Computed values

## ZrTa4Mo [Amm2]
MACE-MPA-0 (machine-learned potential) results
K0: 173 GPa

## hexagonal Ti3Ni2Ga3 [No. 189], on the lattice of Ti3Ru2Ga3
rev-vdW-DF2 results
electronic DOS in a window of about ±0.2 eV centered on the Fermi energy: 0.956 states/eV per atom

## TaSe5 [Cmcm]
rVV10 results
V/N: 25.7 A^3/atom

## orthorhombic manganese sulfate [No. 63], -1.2% biaxial strain in the (001) plane
r²SCAN results
a-axis lattice constant: 5.222 Å
unit cell dimension b: 7.963 Å
unit-cell edge length c: 6.882 Å
density ρ: 3.505 g/cm^3
average nearest-neighbor distance: 1.579 Å
minimum first-shell coordination distance d_min of O: 1.461 Å
experimental value: MnSO4 (Cmcm): a = 5.267, b = 8.046, c = 6.848 Å (diffraction, on the paper's own axes); unstrained MnSO4 (α, Cmcm): density 3.46 g/cm³ (X-ray density, from lattice constants)

## Mg3Cd4Se7 [R3m]
DFT-LDA results
orientationally averaged effective hole mass (harmonic average): 0.253 m_0

## monoclinic InBiSi2O7 [No. 5]
rVV10 results
effective mass of electrons: 1.14 m_0

## trigonal CaPbTeO6 [No. 149], on the lattice of SrPbTeO6
r2SCAN+D3(BJ) results
orientationally averaged effective hole mass (harmonic average): 4.891 m_0

## orthorhombic HfSnMnN [No. 63]
HSE results
remark: doubtful: it includes the strain energy of another functional's geometry
ΔEf: 0.47 eV atom⁻¹

## tetragonal MoAg7 [No. 139]
vdW-DF2 results
remark: not the ground state; doubtful: it includes the strain energy of another functional's geometry
ΔEf: 0.53 eV atom⁻¹

## tetragonal Sr3TiFe2O9 [No. 123], +1.6% uniaxial strain along [110]
r²SCAN results
remark: doubtful: two programs disagree under PBEsol
reflectance R at λ = 589 nm: 34.91 %
extinction coefficient k at 589 nm: 1.679

## orthorhombic CaLa2O4 [No. 63]
HSE results
calculated E_gap: 4.16 eV

## cubic VCo [No. 221], +1.5% uniaxial strain along [111]
PET-OMat-S (machine-learned potential) results
strain-induced change in total energy: 1.870 meV atom⁻¹
uniaxial stress (tension positive): 3.294 GPa

## hexagonal CsPbCO3H [No. 187], at 4.5 GPa
GGA-PBEsol results
V/N: 16.0 A^3/atom

## orthorhombic IrRh2Fe3Co2 [No. 69]
SOGGA results
magnetization M: 1.30 Bohr magnetons per atom

## orthorhombic CsNaPdSe2 [No. 44]
r²SCAN results
V/N: 29.6 A^3/atom

## monoclinic MnRuBr6 [No. 12], -1.6% biaxial strain in the (010) plane
DFT-LDA results
electronic DOS in a window of about ±0.2 eV centered on the Fermi energy: 0.846 states/eV per atom
spin polarisation in the vicinity of the Fermi level: -9.26 %
maximum local spin moment: 4.061 μB